Simulation summary

LiMn2FeO4 (I-42m) by r²SCAN+U -> shear modulus 32 GPa, Young's modulus 87 GPa
SrCdHf2O6 (Cmcm) by DFT-HSE06 -> calculated least direct gap 4.71 eV, calculated band gap with spin-orbit coupling 4.71 eV
NiSb2O4 (P21/c, No. 14) by r²SCAN+U+rVV10 -> volume 15.6 Å³ per atom [experimental value: NiSb2O4 (P42/mbc): volume = 14.79 Å³/atom (diffraction)]
Sc2TaS5 (P-3) by r²SCAN+rVV10 -> volume 20.6 Å³ per atom
Ba3Fe4Zn2As4P2 (I-4m2, No. 119) by DFT-r2SCAN -> density 5.87 g/cm³, energy above competing phases 68 meV/atom, cohesive energy 3.77 eV/atom, states at Fermi level 0.49 per eV per atom
Ni2Al6O11 (P1, No. 1) by r²SCAN+U -> bulk modulus 216 GPa
MgAl2Se4 (P-3m1, No. 164), reaction: release_Se by the RPA on a reaction (on r²SCAN's orbitals) -> energy to give off solid Se by the RPA 1.82 eV per Se atom
BaSr2Mn4Hg2As4 (I4/mmm, No. 139) by DFT-r2SCAN -> largest atomic moment 3.91 μB, magnetisation 0.00 T, size of the spin polarisation at Fermi level 0.00 %, lead of parallel spins over the best other order -361 meV per magnetic atom